DFT results

Compound, Space group, Case, Method, Remark, Result, experiment
FeCo2PtN, P4/mmm, "neutral interstitial hydrogen, 30-atom supercell, referenced to the pure elements", WC, doubtful: it includes the strain energy of another functional's geometry, defect formation enthalpy ΔHf -0.11 eV, -
Ca3Pt4Ga2, C2/m, "(110) surface, 7.8 Å film", DFT-r2SCAN, -, surface formation energy 1.09 J m⁻², -
Sc2Se3, P-3m1, "sheet, number of layers: 2", SCAN+rVV10, -, E_vac − E_CBM 4.94 eV, -
Bi2Sb2AsP3, Cm, -, DFT-HSE06, doubtful: it includes the strain energy of another functional's geometry, mixing energy relative to BiSbAs2 and BiSbP2 in the Pm structure -0.124 meV/atom, -
Ni5Si3, P63/mcm, "substitutional iron on the nickel site (8-fold site), site fraction 1/20", r2SCAN-L, doubtful: it includes the strain energy of another functional's geometry, substitution energy E_sub 0.31 eV, -
ordered Mg0.4Zn0.6S, Imm2, -, PET-OMat-S+D3(BJ) (machine-learned potential), -, average volume per atom 20.5 A^3/atom, -
(1 1 0)-oriented MoIr3Al2 surface, P4/mmm, film thickness 4.1 Å, DFT-PBEsol, -, E_vac − EF 4.96 eV, -
(1 1 0)-oriented Nb2MoNi surface, P4/mmm, film thickness 9.1 Å, vdW-DF-C09, doubtful, electronic DOS in a window of about ±0.2 eV centered on the Fermi energy 0.904 states/eV per atom, -
Ag3NbSe2Te2, Cmm2, "substitutional zinc on the silver site (site 2 of 2), site fraction 1/12", DFT-r2SCAN, -, "lattice parameter along the a axis 8.694 Å; b lattice parameter 9.190 Å; unit-cell edge length c 6.259 Å; doped-site bond distance d_avg, averaged over the 4 nearest neighbours 2.551 Å; volume change per atom -0.403 %", -
BaSrPtO3, C2/m, "(100) surface, 19.4 Å film", AM05, doubtful: it includes the strain energy of another functional's geometry, surface formation energy 0.57 J m⁻², -
(0 1 0)-oriented RuNi4 surface, Immm, film thickness 3.5 Å, BEEF-vdW, -, E_vac − EF 5.19 eV, -
C40 CrSi2, P6222, "S substituting for Cr, 1 in 9", PBE0, -, theoretical maximum bandgap in the neighbourhood of the Fermi energy 0.987 eV; theoretical HOMO-LUMO energy gap ΔEHL 0.987 eV, undoped CrSi2 (P6222): band gap 0.35 eV
(10-10)-oriented La3RhPt2Sn3 surface, P-62m, film thickness 6.6 Å, DFT-r2SCAN, -, electronic DOS in a window of about ±0.2 eV centered on the Fermi energy 0.524 states/eV per atom, -
Zr4Nb2C3N3, C2/m, "Bi substituting for Zr, 1 in 12", r2SCAN+SOC, -, electronic DOS in a window of about ±0.4 eV centered on the Fermi energy 0.265 states/eV per atom, -
MnBi2Te4, P-1, "neutral manganese monovacancy (site 2 of 2), 28-atom supercell, referenced to the pure elements", r2SCAN+rVV10, not the ground state; doubtful: it includes the strain energy of another functional's geometry, defect formation enthalpy ΔHf 2.11 eV, -
(0 1 0)-oriented AgIn2SbTe2 surface, Cmc21, film thickness 11.8 Å, DFT-PBEsol, -, E_vac − E_VBM 4.78 eV, -
V3B2, P4/mbm, -, DFT (LDA), -, electronic DOS in a window of about ±0.4 eV centered on the Fermi energy 0.409 states/eV per atom, -
Ti4AgZn, -, "(110) film, roughly 8 Å in thickness, outermost Ag sites occupied by Au", DFT-HSE06, "doubtful: the cells may be in different spin or electronic states, so their differences needn't come from the stated change", E_vac − EF 3.85 eV, -
Au3Sb2, Pbam, "(010) surface, 8.4 Å film", DFT-PBEsol, -, surface formation energy 0.48 J m⁻², -
Co2Ni3Al2, C2/m, -, DFT-PBEsol, -, lattice parameter along the a axis 7.619 Å; b lattice parameter 3.632 Å; unit-cell edge length c 5.742 Å, -
BaFeCoP2, I-4m2, "(100) surface, 5.6 Å film", PBEsol+DMFT, -, max. long-lived d moment (PM state) 1.408 Bohr magnetons; largest instantaneous d-shell magnetic moment 2.059 Bohr magnetons; quasiparticle mass enhancement 2.331, -
BeCN2, I-4m2, "(100) surface, 8.9 Å film", DFT-HSE06, -, theoretical E_gap 5.36 eV, -
CaPtSn, P31m, -, AM05, -, electronic DOS in a window of about ±0.4 eV centered on the Fermi energy 0.483 states/eV per atom, -
RaZnPF, P4/nmm, "(101) surface, 7.6 Å film", SOGGA, -, theoretical E_gap 1.12 eV, -
PbZnSe2, P63mc, -, rev-vdW-DF2, -, theoretical E_gap 0.58 eV, -
(0 1 0)-oriented Ca3Mg2In3 surface, Immm, film thickness 9.8 Å, DFT-PBEsol, -, E_vac − EF 3.28 eV, -
RuRh4Pt7, P-3m1, "substitutional copper on the platinum site (site 1 of 4), 14.3% Cu-doped", DFT-PBEsol, -, electronic DOS in a window of about ±0.4 eV centered on the Fermi energy 1.426 states/eV per atom, -
Sr2AuZn4Sn3, C222, "substitutional cadmium on the zinc site (site 2 of 3), site fraction 1/12", DFT-r2SCAN, -, "lattice parameter along the a axis 6.365 Å; b lattice parameter 6.375 Å; unit-cell edge length c 11.50 Å; doped-site bond distance d_avg, averaged over the 4 nearest neighbours 2.846 Å; volume change per atom 1.328 %", -
Ca6VO8, Fm-3m, "substitutional yttrium on the calcium site, site fraction 1/12", OFR2, -, spin polarisation near the Fermi level 99.87 %; cell spin magnetic moment 3 Bohr magnetons; largest local spin magnetic moment μ_spin 1.350 Bohr magnetons, -
Mn5Si3-type Y5Si3, -, "substitutional calcium on the yttrium site (15-fold site), 5% Ca-doped", DFT-PBEsol, -, electronic DOS in a window of about ±0.4 eV centered on the Fermi energy 0.675 states/eV per atom, -
CaY3Zr2N6, C2/m, "(100) surface, 7.1 Å film", PET-OMAD-S (machine-learned potential), -, surface formation energy 1.34 J m⁻², -
(1 1 0)-oriented half-Heusler TiIrAs surface, F-43m, film thickness 8.3 Å, DFT-PBEsol, -, surface formation energy 1.97 J m⁻², -